r²SCAN predicts that digallium pentatelluride (Ga2Te5) (space group I4/m) has a V/N of 32.6 Å3/atom.

HSE06@PBE gives BaSrMg4P4 (space group P-3m1) a calculated bandgap energy of 1.89 eV.

GGA-PBE predicts that KMo2AgC2 (space group P-6m2) (under uniaxial strain of +0.75% in the [0001] direction) has a DOS near EF (about ±0.2 eV) of 0.648 states/eV per atom, an energy relative to the unstrained structure of 0.363 meV/atom and an applied uniaxial stress (σ > 0 for tension) of 1.220 GPa.

PBE+D3(BJ) predicts that MoSSe (space group P63mc) has an electron effective mass m* of 0.55 m₀.

revPBE gives alabandite (manganese sulfide) (P = 3 GPa) (remark: not the ground state) a V/N of 16.6 Å3/atom. Experimentally, MnS (Fm-3m) at ambient pressure has a volume of 17.82 Å³/atom (diffraction).

GGA-PBEsol gives body-centered tetragonal zinc oxide (P = 6 GPa) a V/N of 11.9 Å3/atom. Experiment gives ZnO (P63mc) at ambient pressure a volume of 11.90 Å³/atom (293 K, diffraction).

GGA-PBE predicts that TaW2ReSe8 (space group Pmm2) (under uniaxial strain of -0.8% in the [001] direction) (remark: doubtful) has a maximum site-projected spin moment of 0.000 μ_B.

RPBE predicts that fluorite-type PtAl2 (space group Fm-3m) (remark: without LO-TO splitting) has a maximum zone-center phonon frequency (no LO-TO splitting) of 281 cm^-1.

GGA-PBEsol gives an isolated sheet of molybdenum dibromide dioxide (MoO2Br2) (both in-plane lattice constants changed by +1%) a calculated bandgap energy of 1.52 eV.

GGA-PBE gives YTiO3 (space group Pm-3m) a frequency of the lowest Γ-point optical mode (negative values denote imaginary frequencies) of -119.5 cm^-1.

LDA predicts that Fe2CoPt (space group Pmmm) has a DOS near EF (about ±0.2 eV) of 1.377 states/eV per atom, an average Fermi velocity of 2.517 10⁵ m/s, a spin polarization P close to the Fermi level of -13.29 % and a maximum site-projected spin moment of 2.433 μ_B.

PBE0@PBE predicts that Ge3Si7 (space group Cm) (under biaxial strain of +1% in the (100) plane) has a calculated lowest direct band-gap energy E_dir of 2.065 eV.

GGA-PBEsol predicts that Li2AuBi (space group F-43m) (P = 7.5 GPa) has a calculated bandgap energy of 0.00 eV.

PBE+U predicts that GdNi2Ga10 (space group Cmcm) has a formation energy of -0.24 eV/atom.

TPSS gives Pt3PdGeSi3 (space group Pm) (P = 16 GPa) a calculated bandgap energy of 0.00 eV.

RPBE gives In3AlN4 (space group Cm) (+1.5% biaxial strain in the (001) plane) an electron effective mass m* of 0.05 m₀.